Formula	Symmetry	Case	Method	Remark	Result	lab value
anti-ThCr2Si2-type BiLa2O2 (1 0 0)	-	slab thickness = 4.1 Å	RPBE+D3	doubtful: it includes the strain energy of another functional's geometry	surface energy 0.8 J m-2	-
LaY2LuO6	P3m1	neutral O vacancy (next to 3 La, 6 O and 3 Y), 30-atom cell	DFT (PBE)	-	theoretical max. energy gap near E_F 2.542 eV; theoretical energy gap between occupied and unoccupied states 1.086 eV	-
MgZn3O4	P3m1	Cd substituting for Mg, 1 in 4	PW91	doubtful: it includes the strain energy of another functional's geometry	substitutional energy 3.5 eV	-
ordered BiSbSe1.5Te1.5	Cm	-	PBE+D3(BJ)	-	a-axis length 7.283 Å; unit-cell parameter b 4.205 Å; lattice constant c 19.58 Å	-
Pb2Pd (1 0 1)	I4/mcm	slab thickness = 11.1 Å	DFT (PBE)	doubtful: it includes the strain energy of another functional's geometry	surface energy 0.4 J m-2	-
PbSn2Co3Th3	Amm2	-	r2SCAN meta-GGA	-	electronic DOS in a window of about ±0.4 eV centered on the Fermi energy 0.448 states/eV per atom; enthalpy of mixing ΔH_mix from the P-62m end members ThCoSn and ThCoPb -3.792 meV/atom	-
ilmenite-type SnCaO3 (0001)	-	slab thickness = 20.3 Å	AM05	-	IP 4.1 eV	SnCaO3 (Pnma): ionisation energy 8.305 eV (film, 12 nm, in situ UPS)
NbS2	-	neutral S vacancy in a sheet, 36-atom cell	WC	-	E_vac − E_F 5.9 eV	-
Al3PAsSb	P3m1	Sn substituting for P, 1 in 4	DFT-LDA	doubtful: it includes the strain energy of another functional's geometry	substitutional energy 2.0 eV	-
VS2	P63/mmc	-	DFT-LDA	-	magnetic moment 0.0 μ_B/atom	-
wurtzite MgO	P63mc	In at the Mg position, 1 of 18 replaced	DFT-LDA	doubtful: it includes the strain energy of another functional's geometry	substitutional energy 3.6 eV	-
Ba2BiSb2	Immm	(001) surface, 15.0 Å film	DFT (PBEsol)	-	E_vac − E_F 1.5 eV	-